Simulation summary

We ran PET-OMat-S (machine-learned potential) on Mg2HgSn2S5 in I4/mmm, No. 139 and found that its volume per atom is 21.8 A^3/atom. We ran PBEsol on Zn5S3SeTe in R3m, No. 160 and found that its formation enthalpy is -0.65 eV atom⁻¹. We ran rVV10 on GeSb2Se2Te2 in R3m, No. 160 and found that its volume per atom is 30.0 A^3/atom. We ran PBEsol on BiTiO3 in Pm-3m, No. 221 and found that its calculated density is 8.372 g/cm3, its nearest-neighbor distance averaged over all atoms is 2.125 angstrom, its a is 3.925 angstrom and its average Ti-site bond length (6 nearest neighbors) is 1.962 angstrom. We ran HSE06@PBE on HfZrO4 in P-4m2 (+4.5% shear strain between [001] and [110]) and found that its calculated bandgap is 6.33 eV. We ran PET-MAD-S 1.6 (machine-learned potential) on wurtzite InN and found that its lowest zone-centre optic mode frequency (negative when imaginary) is 87.03 cm-1. We ran LDA on ZrTiO4 in P21/c, No. 14 (remark: doubtful: it includes the strain energy of another functional's geometry) and found that its formation enthalpy is -3.59 eV atom⁻¹. In the lab, ZrTiO4 (Pbcn) shows a formation enthalpy of -2024.1 kJ/mol (298 K). When PtNi2 in I4/mmm, No. 139 is calculated with PBE (remark: without LO-TO splitting), the highest optical phonon frequency at Γ is 246 cm-1. We ran PBE on Tb2Fe17C in C2/m, No. 12 and found that its formation enthalpy is -0.03 eV atom⁻¹. We ran PBEsol on reidite (ZrSiO4) in I41/a, No. 88 (ε_biax = +2% in the (100) plane, all other strains zero) and found that its calculated lowest direct bandgap is 4.178 eV. When ScVI6 in P-31m is calculated with vdW-DF-cx, the net magnetization is 0.25 μ_B/atom. When Sr2ZrRuO6 in C2/m is calculated with SevenNet-0 (machine-learned potential), the volume per atom is 13.5 A^3/atom. We ran PBE on SrCaSn2O6 in P4/mmm, No. 123 and found that its calculated bandgap is 1.15 eV. When cubic double perovskite Cs2NaBiI6 (+1.5% biaxial strain parallel to (111)) is calculated with PBE (remark: doubtful), the effective mass of electrons is 0.34 m₀. When InGa2AlO6 in R3 is calculated with SevenNet-0 (machine-learned potential), the elastic stiffness constant C44 is 65.39 GPa, the ν_VRH is 0.319, the longitudinal sound velocity vl (polycrystalline) is 6.892 km/s, the transverse elastic wave velocity in the polycrystal is 3.552 km/s and the θD from the mean sound velocity is 542.4 K. We ran SevenNet-0+D3(BJ) (machine-learned potential) on NaBeSb in P63/mmc, No. 194 (-0.8% biaxial strain parallel to (0001)) and found that its ΔE vs. the undeformed cell is 1.247 meV atom⁻¹ and its average in-plane stress (σxx + σyy)/2 (tensile > 0) is -1.128 GPa. We ran PBE+D3(BJ) on HfPtS4 in P2/m, No. 10 and found that its volume per atom is 19.7 A^3/atom. We ran PBE on Ta7W in Im-3m (+4.5% biaxial strain in the (001) plane, other dimensions held) and found that its nearest-neighbor distance averaged over all atoms is 2.941 angstrom, its minimum first-shell distance around Ta is 2.941 angstrom and its maximum first-shell bond length around tantalum is 2.941 angstrom. We ran PBE on B2 AlCo in Pm-3m, No. 221 and found that its volume per atom is 11.6 A^3/atom. We ran LDA on KScO2 in R-3m, No. 166 (+1.6% biaxial strain parallel to (0001)) (remark: without LO-TO splitting) and found that its highest optical phonon frequency at Γ is 525 cm-1. We ran PET-OMAD-S+D3(BJ) (machine-learned potential) on In3GaTe2Se2 in P3m1 (+1% biaxial strain in the (0001) plane, other dimensions held) and found that its ΔE vs. the undeformed cell is 1.545 meV atom⁻¹ and its average in-plane stress (σxx + σyy)/2 (tensile > 0) is 0.832 GPa. We ran r2SCAN on a nanosheet of GeBiSbTe4 (remark: doubtful) and found that its VBM depth below vacuum is 5.22 eV. We ran PBEsol on HfZr2NbO8 in Pmm2 and found that its formation enthalpy is -3.29 eV atom⁻¹. We ran rigid-ion Morse (force field) on Zn2ZrTiO6 in R-3, No. 148 (R-3-ordered, unlike-pair fraction 100%) and found that its maximum phonon frequency at Γ (simulation cell) is 819.9 cm-1 and its total-energy difference E − E(ordered R3) is 7.115 meV atom⁻¹. We ran HSE06 on HfTiS4 in P2/m, No. 10 (remark: doubtful: the step to a band edge, which was taken from another method's bands, may not hold here) and found that its calculated bandgap is 0.79 eV. When HfWN2 in P-6m2 is calculated with PBEsol, the average DOS within approximately ±0.2 eV of the Fermi level is 0.318 states/eV per atom and the mean Fermi velocity ⟨vF⟩ is 2.740 10⁵ m/s. When GaB3N2As2 in Pmm2 (at 4 GPa) is calculated with rev-vdW-DF2, the a is 3.170 angstrom, the b is 5.914 angstrom, the lattice parameter c is 5.486 angstrom, the calculated density is 4.521 g/cm3, the nearest-neighbor distance averaged over all atoms is 1.629 angstrom and the minimum first-shell distance around Ga is 1.807 angstrom. We ran SevenNet-0 (machine-learned potential) on Pt2Si in P63/mmc, No. 194 (remark: doubtful: it relaxed to a cell whose proportions differ from the given one's by over 8%) and found that its volume per atom is 14.8 A^3/atom. Measurements on Pt2Si (I4/mmm) find a volume of 15.49 Å³/atom (diffraction). When PbSiC2 in I-42d, No. 122 is calculated with PBE, the elastic stiffness constant C33 is 236.9 GPa, the elastic stiffness constant C44 is 143.9 GPa, the ν_VRH is 0.198, the longitudinal sound velocity vl (polycrystalline) is 6.114 km/s, the transverse elastic wave velocity in the polycrystal is 3.753 km/s and the θD from the mean sound velocity is 511.5 K. When MnTe in P63/mmc, No. 194 (uniaxial strain ε = -1% along [11-20]) is calculated with PBEsol (remark: not the ground state; doubtful), the lattice parameter c is 5.690 angstrom, the nearest-neighbor distance averaged over all atoms is 2.760 angstrom, the minimum first-shell distance around Te is 2.760 angstrom and the maximum first-shell bond length around tellurium is 2.772 angstrom. Measurements on unstrained MnTe (P63/mmc) find a = 4.116, c = 6.661 Å (polycrystal, 4 K, neutron powder diffraction). When ScZnAlO4 in R3m, No. 160 is calculated with rigid-ion Morse (force field), the isotropic shear modulus μ (Hill approximation) is 72.03 GPa, the E_VRH is 193.1 GPa, the elastic stiffness constant C11 is 295.1 GPa, the elastic stiffness constant C12 is 162.0 GPa, the elastic stiffness constant C13 is 151.2 GPa and the elastic stiffness constant C33 is 292.0 GPa. We ran PBEsol on MgCd2MnS4 in Pm, No. 6 (applied [100]–[001] shear of +1.8%) and found that its nearest-neighbor distance averaged over all atoms is 2.433 angstrom, its minimum first-shell distance around Cd is 2.506 angstrom and its maximum first-shell bond length around cadmium is 2.525 angstrom.